Simulation summary

Q: What does G0W0 from HSE06 give for wurtzite cadmium sulphide (on the r2SCAN+rVV10 structure)?
A: The calculated minimum direct energy gap is 2.75 eV.
Experimentally, it has a band gap of 2.42 eV (wurtzite, at Γ).

Q: What does diffusion Monte Carlo give for rock-salt SnTe [Fm-3m] (on the r2SCAN structure)?
A: The E_coh is 3.12 eV/atom.
In experiments on it, the cohesive energy is 568 kJ/mol (heats of formation).

Task: estimate the LDA result for rock-salt EuS [Fm-3m].
Answer: elastic tensor component C33 186 GPa, elastic tensor component C44 31.8 GPa and elastic tensor component C66 31.8 GPa
Experiment gives EuS (Fm-3m) a C44 of 27 GPa (ultrasonic velocity).

Task: estimate the RPBE result for bcc Fe [Im-3m].
Answer: spin magnetic moment μS on the iron atom 2.29 μ_B
Measurements on it find an ordered moment of 2.2 μB (for Fe, neutron scattering).

Task: estimate the PET-OMATPES (a learned potential that was trained on r²SCAN), at its own relaxed structure and not DFT's result for SrO2 [I4/mmm].
Answer: mean atomic volume 14.0 Å³/atom
As measured, it has a volume of 13.76 Å³/atom (diffraction).

Task: estimate the r²SCANh result for Pb5(PO4)3Cl [P63/m].
Answer: lattice parameter a 10.031 Å and lattice constant c 7.303 Å
As measured, Pb5(PO4)3Cl (P63/m) has a = 9.976, c = 7.351 Å (pyromorphite).

Q: What does r²SCAN0 give for Rb2TeI6 [Fm-3m]?
A: The calculated VBM–CBM gap is 2.55 eV.
Experiment gives Rb2TeI6 (P4/mnc) an optical gap of 1.46 eV (300 K, diffuse reflectance).

Q: What does HSE06 give for hexagonal indium(III) nitride (on the r2SCAN structure) (remark: on the structure from r²SCAN)?
A: The ε_inf is 7.31.
When InN (P63mc) is measured, the electronic permittivity is 8.4.

Task: estimate the r²SCAN result for ferroelectric LN [R3c].
Answer: bulk elastic modulus 118 GPa
When it is measured, the bulk modulus is 114.9 GPa (trigonal, single crystal, 293 K, Hill average of single-crystal constants, adiabatic, resonance).

Task: estimate the BEEF-vdW result for Ba2NiWO6 [Fm-3m].
Answer: calculated VBM–CBM gap 1.68 eV
Experimentally, Ba2NiWO6 (Fm-3m) has a band gap of 3.2 eV (powder, UV-visible diffuse reflectance).

Q: What does revPBE give for monoclinic Ca₂AlTaO₆ [P2₁/c]?
A: The E_f is -2.89 eV/atom.

Q: What does r²SCAN-L give for monoclinic antimony telluroiodide (SbTeI) [C2/m]?
A: The mean atomic volume is 38.9 Å³/atom.
Experimentally, it has a volume of 34.63 Å³/atom (diffraction).

Task: estimate the r²SCAN0 result for cubic strontium germanate (SrGeO₃) [Pm3̄m].
Answer: elastic tensor component C33 366 GPa, elastic tensor component C44 178 GPa and elastic tensor component C66 178 GPa

Task: estimate the SCAN result for AlB2-type scandium diboride.
Answer: E_f -0.88 eV/atom
Measurements on it find a formation enthalpy of -307 kJ/mol (298 K, solute-solvent drop calorimetry).

Task: estimate the r²SCAN+D4 result for monoclinic praseodymium calcium oxyborate (Ca₄PrO(BO₃)₃) [Cm].
Answer: mean atomic volume 12.7 Å³/atom
Experiment gives it a volume of 13.05 Å³/atom (296 K, diffraction).

Q: What does r²SCAN0 give for B1 rubidium iodide?
A: The zone-center TO phonon frequency is 74.9 cm⁻¹.
Experimentally, it has a zone-centre TO phonon of 77.5 cm⁻¹ (NaCl type, infrared absorption).